L12 LuPt₃ [Pm3̄m] / r2SCAN meta-GGA / ΔH_f -1.12 eV atom⁻¹
tungsten tetrachloride oxide [I4] / BLYP / ΔH_f -1.33 eV atom⁻¹ [measured: formation enthalpy = -671.1 kJ/mol (tetragonal, 298 K)]
In4Se3 [Pnnm] / HSE06+D3 / ΔH_f -0.50 eV atom⁻¹
ErPdSb [F4̄3m] / AM05 / ΔH_f -1.13 eV atom⁻¹
CoB [Pnma] / vdW-DF3-opt2 / ΔH_f -0.41 eV atom⁻¹
ZnAs [Pbca] / B3LYP / ΔH_f -0.20 eV atom⁻¹
CdCl2-type nickelous chloride / optB88-vdW / ΔH_f -0.86 eV atom⁻¹ [measured: formation enthalpy = -305 kJ/mol, or -1.05 eV/atom (trigonal, 298 K)]
cubic Laves phase LaPt₂ / PET-OMATPES (a learned potential that was trained on r²SCAN), at its own relaxed structure and not DFT's / ΔH_f -1.15 eV atom⁻¹
β-sodium disulphide / PBE+D3 / ΔH_f -0.92 eV atom⁻¹ [measured: formation enthalpy = -398 kJ/mol (powder, 298.15 K, experimental value quoted from the National Bureau of Standards tables)]
Pt2Si [I4/mmm] / r²SCAN+rVV10 / ΔH_f -0.75 eV atom⁻¹ [measured: formation enthalpy = -213 kJ/mol, or -0.737 eV/atom (298 K)]
orthorhombic perovskite calcium zirconium trioxide / revPBE / ΔH_f -3.13 eV atom⁻¹ [measured: formation enthalpy = -1765.2 kJ/mol (298 K)]
perovskite rubidium trifluoromanganate / r²SCAN+D3 / ΔH_f -3.03 eV atom⁻¹
dilead trioxide [P2₁/c] / HSE06+D3 / ΔH_f -0.93 eV atom⁻¹ [measured: formation enthalpy = -491.7 kJ/mol (298 K)]
hemimorphite (Zn₄Si₂O₇(OH)₂·H₂O) / revPBE / ΔH_f -1.61 eV atom⁻¹ [measured: formation enthalpy = -3865 kJ/mol for Zn4Si2H4O10 (298.15 K, melt solution calorimetry)]
caesium tetrachloromercurate [Pnma] / PBE0 / ΔH_f -1.58 eV atom⁻¹
hP12-tungsten diboride [P6₃/mmc] / MS2 / ΔH_f -0.26 eV atom⁻¹